First-principles data

Compound; Symmetry; System; Theory; Volume [Å³ per atom]; observed
Al4 In1 Sb5; I-4m2, tetragonal; -0.8% biaxial strain in the (001) plane; DFT-PBEsol; 29.9; -
Cu1 Ru1 Zr4; Cmmm, orthorhombic; -; HISS; 19.2; -
C1 N2 Zn1; C2/m, monoclinic; -; MS-B86bl; 11.0; C1 N2 Zn1 (I-42d): volume = 13.16 Å³/atom (293 K, diffraction)
C1 Si5; P3m1, trigonal; at 6 GPa; GFN1-xTB (tight binding); 17.3; -
Cd1 Ir3 Mg2 Ru3 Ti3; Imm2, orthorhombic; -; SCAN+rVV10; 14.5; -
Sc1 Sn1 Te3; P-31m, trigonal; -; SCAN+rVV10; 33.5; -
Mo1 Ta3; P4/mmm, tetragonal; -; r²SCAN+D3(BJ)-ATM+SOC; 17.2; -
Si1 Zn1 Zr2; P4/mmm, tetragonal; -; MACE-MPA-0 (machine-learned potential); 18.0; -
C1 Li1 N1; R3m, rhombohedral; -; PET-OMat-S (machine-learned potential); 14.5; C1 Li1 N1 (Pnma): volume = 17.69 Å³/atom (diffraction)
Al1 In3 P3 Sb1; R3m, rhombohedral; -; DFT (LDA); 25.6; -
Ag1 Cu1 Mg1 Sn1 Te4; I-4, tetragonal; -; MACE-MPA-0 (machine-learned potential); 32.6; -
CsNbO3; R3m; -; MACE-MPA-0 (machine-learned potential); 16.0; CsNbO3 (P21/c): volume = 18.67 Å³/atom (diffraction)